According to DFT-r2SCAN, Hf4N [Cmce] has a mean atomic volume of 18.4 Å³/atom.
According to SevenNet-l3i5 (machine-learned potential), Ag₃Cu₂NiBi₂ [R3m] has a mean atomic volume of 18.6 Å³/atom.
According to DFT-r2SCAN, Sc₂C₃N₆ [R3̄c] has a mean atomic volume of 13.5 Å³/atom.
At the r2SCAN+D3(BJ) level, WHfS₂Te₂ [P3̄m1] (-0.5% biaxial strain in the (0001) plane) shows a mean atomic volume of 22.1 Å³/atom.
At the rev-vdW-DF2 level, SbAs [Imm2] shows a mean atomic volume of 26.0 Å³/atom. Measurements on SbAs (R-3m) find a volume of 25.35 Å³/atom (diffraction).
At the DFT-PBEsol level, CaNi3SiGe3O12 [R-3] (remark: doubtful: the cell isn't fully relaxed) shows a mean atomic volume of 9.2 Å³/atom.
According to DFT-r2SCAN, Rb₂ZnSnTe₄ [I4̄2m] has a mean atomic volume of 36.0 Å³/atom.
According to CHGNet 0.3.0 (machine-learned potential), O3-NaRhO₂ has a mean atomic volume of 11.2 Å³/atom. In the lab, it shows a volume of 10.75 Å³/atom (diffraction).
At the MACE-MPA-0 (machine-learned potential) level, Pt₅NiAs [P4/mmm] shows a mean atomic volume of 15.7 Å³/atom.
According to DFT-r2SCAN, VMoTaO6 [P42nm] (remark: not the ground state; doubtful) has a mean atomic volume of 11.0 Å³/atom.
According to DFT-PBEsol, Cd₂Zn₂Se₃Te [P3m1] has a mean atomic volume of 26.5 Å³/atom.
According to DFT-r2SCAN, Ag₅F₄Br [I4/m] has a mean atomic volume of 16.4 Å³/atom.
At the DFT-r2SCAN level, K₂AcBiS₄ [P2/m] shows a mean atomic volume of 29.3 Å³/atom.
At the DFT-PBEsol level, Ta₆Sn₂As [P6̄2m] shows a mean atomic volume of 18.0 Å³/atom.
At the DFT-HSE06 level, Sc₄HfTaCo₆ [I4/mmm] shows a mean atomic volume of 16.1 Å³/atom.
At the MACE-MPA-0 (machine-learned potential) level, HfN [P6₃/mmc] (started as NiAs type) shows a mean atomic volume of 12.0 Å³/atom. Experimentally, HfN (Fm-3m) has a volume of 11.53 Å³/atom (diffraction).